DFT results

At the r2SCAN+rVV10 level, zinc-blende CrAs shows an atomic volume of 22.2 Å³ per atom. In experiments on CrAs (Pnma), the volume is 15.57 Å³/atom (diffraction).
According to r2SCAN, Sr2AlO4 (I4/mmm) has an atomic volume of 12.9 Å³ per atom.